Computed values

Formula & Space group & System & Method & Remark & Maximum atom-resolved spin moment [μ_B] & measured \\
\hline
Ba₂LaO₆Ru & R3̄, #148 & uniaxial strain ∥ [0001]: -1% & B1WC & not the ground state & 2.100 & unstrained Ba2LaO6Ru (P-1): ordered moment = 1.96 μB (powder, for Ru, neutron diffraction) \\
VHf$_{2}$S$_{3}$Se$_{3}$ & P3m1 & - & rVV10 & - & 1.248 & - \\